At the PBE+D3(BJ) level, a 2D sheet of orthorhombic antimony triselenide (space group Pnma) (4 layers) shows an ionisation energy of 4.97 eV. Experiment gives Sb2Se3 (orthorhombic, Pbnm setting, Pnma) an ionisation energy of 5.13 eV ((100) face, XPS valence band edge and secondary electron cut-off).
According to SevenNet-0+D3(BJ) (machine-learned potential), Y2TaNbO8 (space group P2) has an incompressibility of 143 GPa.
According to r²SCAN, a neutral Vac_N center in tetragonal Zr2TaC2N (space group I4/mmm) (30-atom cell) has an average nearest-neighbor outward relaxation at the defect site of 0.090 angstrom and a maximum host-atom displacement of 0.133 angstrom.
According to r2SCAN+D3(BJ), monoclinic W2S3Se (space group Pm) (remark: doubtful) has an electron effective mass m* of 0.56 m0.
According to GGA-PBEsol, the (001) orthorhombic Hf2ZrMoPb2 surface (space group Immm) (22.7 Å film) has a surface energy γ of 0.65 J/m^2.
According to GGA-PBEsol, a thin (001)-oriented layer of Au2Al (about 9 Å thick, with In for the outermost Au) has an average nearest-neighbour interatomic distance of 2.778 angstrom, a thickness d from the bottommost to the topmost atom of 8.146 angstrom and a distance from a substituted site to the nearest host atom in the film of 3.103 angstrom.
According to PBE+D3(BJ), a Sb_As center (site 3 of 8) in monoclinic As4P (space group Cm) (1 in 24) has a lattice parameter a of 13.51 angstrom, a b-axis lattice constant of 3.749 angstrom, a lattice parameter c of 9.216 angstrom, an average of the 3 shortest interatomic distances from the doping site of 2.672 angstrom and a ΔV/V (per-atom volumes) of 1.659 %.
At the SevenNet-0 (machine-learned potential) level, the (10-10) trigonal Sc2GaN3 surface (space group P-3m1) (8.1 Å film) shows a surface energy γ of 2.30 J/m^2.
According to GGA-PBE, a neutral Vac_S center (site 3 of 4) in orthorhombic Nb3SnS8 (space group Imm2) (24-atom cell, from the pure elements) (remark: doubtful: it includes the strain energy of another functional's geometry) has a ΔE_f of 2.12 eV.
At the PBE+D3(BJ) level, rhombohedral Hg2PBr (space group R3m) shows a volume per atom of 29.8 A^3/atom.
According to GGA-PBE, the (010) orthorhombic Ti2NbN3 surface (space group Immm) (8.6 Å film) has an average nearest-neighbour interatomic distance of 2.088 angstrom, a geometric slab thickness excluding atomic radii of 6.641 angstrom and a minimum atomic pair distance r_min of 2.035 angstrom.
According to PBE+D3(BJ), a sheet of HfZrSnSe6 (space group Cm) (1 layer) has an ionisation energy of 5.72 eV.